DFT results

According to PBEsol, Na$_8$SeO$_3$ (Pm$\bar{3}$m, #221) has a bulk modulus B$_0$ of 38 GPa.

At the r2SCAN level, Pt$_4$TiGa$_3$Ge$_4$ (P$\bar{4}$3m, #215) shows a DOS within ~0.4 eV of E$_F$ of 0.343 states/eV per atom.

According to LDA (VWN), MgThN2 (Pmmn) has a computed VBM–CBM gap of 1.02 eV.

According to PET-OMAD-S (machine-learned potential), W2Ru5Cu (Amm2) has a Voigt–Reuss–Hill shear modulus of 136.5 GPa, an isotropic Young's modulus in the Voigt–Reuss–Hill (VRH) scheme of 355.0 GPa, a Poisson's ratio from the Hill-averaged bulk and shear moduli of 0.300, a polycrystalline P-wave velocity of 5.791 km s⁻¹, an aggregate shear-wave velocity V$_S$ of 3.095 km s⁻¹ and a Debye temperature (elastic) of 430.8 K.

At the PBEsol+D3(BJ) level, RbO2Cl (Cmcm) shows a static k value of 6.8.

According to MACE-MPA-0 (machine-learned potential), Sc$_4$Ir$_2$Pt (R$\bar{3}$m, #166) has a frequency of the lowest Γ-point optical mode (negative values denote imaginary frequencies) of 81.03 cm⁻¹.

At the r2SCAN+D3(BJ) level, Ti$_3$S$_4$Te$_2$ (P3m1, #156) (on the lattice of Zr3S4Te2) (remark: without LO-TO splitting) shows a highest optical phonon frequency at Γ of 319 cm⁻¹.

At the HLE17 level, PbSn$_4$SeTe$_4$ (I4/mmm, #139) shows a m$_e$* of 0.20 m_0.

According to LDA, Ga2BAlN3As (Pm) (remark: doubtful: the gap is so narrow that the bands may be inverted) has a m$_h$* (harmonic average over directions) of 0.350 m_0.

According to optB86b-vdW, Mg3MoP4 (Pmn21) (remark: doubtful: it includes the strain energy of another functional's geometry) has a formation energy of -0.29 eV atom⁻¹.

According to CAM-B3LYP, SrS3 (P-421m) has a computed VBM–CBM gap of 5.66 eV.

At the HSE06 level, HfTa$_2$Nb$_3$C$_6$ (P4/mmm, #123) shows a DOS within ~0.4 eV of E$_F$ of 0.277 states/eV per atom.

At the PBEsol level, LaAl$_2$GaN$_4$ (Pmm2, #25) shows a m$_e$* of 0.35 m_0.

At the MACE-MPA-0 (machine-learned potential) level, MgRhCu2 (I4/mmm) (remark: doubtful: it relaxed to a cell whose proportions differ from the given one's by over 8%) shows a bulk modulus B$_0$ of 117 GPa.

At the PET-OMat-S+D3(BJ) (machine-learned potential) level, Cu2SiS2Te (Imm2) (at 8 GPa) shows an average volume per atom of 18.0 A^3/atom.

At the r2SCAN level, ordered K$_{0.5}$Na$_{1.5}$Se (P$\bar{4}$m2, #115) shows a formation energy of -1.24 eV atom⁻¹.

At the LDA level, beta-gallium selenide (+1.5% uniaxial strain along [1-100]) shows an average volume per atom of 23.8 A^3/atom. When unstrained GaSe (P63/mmc) is measured, the volume is 24.13 Å³/atom (diffraction).

According to r2SCAN, Na$_2$LiO$_3$ (Cm, #8) has a mean clamped-ion dielectric constant of 2.393 and a long-wavelength index of refraction (isotropic average) of 1.547.

At the GW (G0W0 from r2SCAN) level, MgZn$_2$Se$_3$ (P6$_3$mc, #186) shows a computed VBM–CBM gap of 2.99 eV.

According to PET-OMAD-S (machine-learned potential), ordered Zr$_{0.5}$Ti$_{0.5}$GeSi (C2/m, #12) (remark: without LO-TO splitting) has a highest optical phonon frequency at Γ of 287 cm⁻¹.

At the HSE06 level, Ti$_3$TaIn$_2$ (P4/mmm, #123) (at 7.5 GPa) shows a DOS within ~0.2 eV of E$_F$ of 0.325 states/eV per atom.

At the HSE06 level, Ti2VCu (P42/mmc) shows a frequency of the lowest Γ-point optical mode (negative values denote imaginary frequencies) of 122.2 cm⁻¹.

At the PBEsol level, ordered Mg$_{0.25}$Zn$_{0.5}$Cd$_{0.25}$Te (Pm, #6) shows an average volume per atom of 30.7 A^3/atom.

At the r2SCAN level, CuGaW$_2$O$_6$ (R3, #146) shows a cell parameter a of 4.848 Å, a c-axis length of 15.38 Å, a calculated density of 9.500 g/cm³, an avg. NN distance r$_{NN}$ of 1.962 Å, a shortest W–neighbor distance in the first coordination shell of 2.036 Å and a largest W–ligand distance in the first coordination shell of 2.088 Å.

At the B1WC level, FrBr2 (C2/m) shows a computed minimum direct band gap of 3.112 eV.

At the r2SCAN+D3(BJ)-ATM level, BaO (P63mc) shows a static k value of 15.1. As measured, BaO (Fm-3m) has a static permittivity of 34 (dielectric measurement up to radio frequencies).

According to LDA, Cu2TlGaSe4 (I-4) has a Debye temperature (elastic) of 232.8 K.

At the HSE12s level, TiVC (I$\bar{4}$2d, #122) shows an average volume per atom of 11.6 A^3/atom.

According to r2SCAN, ZrW$_3$Ge$_2$ (I4mm, #107) has an average volume per atom of 17.3 A^3/atom.

According to LDA, ScAl$_4$Sb$_3$P$_2$ (P1, #1) has an average volume per atom of 25.5 A^3/atom.

At the r2SCAN level, Ga3AlAs4 (P3m1) shows a frequency of the lowest Γ-point optical mode (negative values denote imaginary frequencies) of 52.07 cm⁻¹, a direction-averaged lattice contribution to the thermal conductivity at 300 K of 35.31 W/(m·K), a basal-plane (⊥ c) lattice thermal conductivity at T = 300 K of 38.81 W/(m·K) and a Tr(κ$_L$)/3 at 300 K with zero isotopic mass variance of 35.95 W/(m·K).

According to SevenNet-0 (machine-learned potential), IrPdO4 (Cmmm) (+2.25% biaxial strain in the (001) plane, other dimensions held) has a frequency of the lowest Γ-point optical mode (negative values denote imaginary frequencies) of 127.2 cm⁻¹.